Calculated properties

1. Mg₂ScPd₃ intermetallic (P4/mmm, no. 123), +1.5% [110] uniaxial strain: PET-OMAD-S (machine-learned potential) V/N 16 Å^3/atom
2. hcp Ag (P6₃/mmc, no. 194): SevenNet-0 (machine-learned potential) V/N 18 Å^3/atom; vs observed: volume 17.81 Å³/atom (diffraction)
3. CaCoAuGe₂ (calcium cobalt gold germanide) (F222, no. 22): PET-OMat-S (machine-learned potential) V/N 19 Å^3/atom
4. SrMg5N2Sb2 (I4/mmm): DFT-LDA V/N 18 Å^3/atom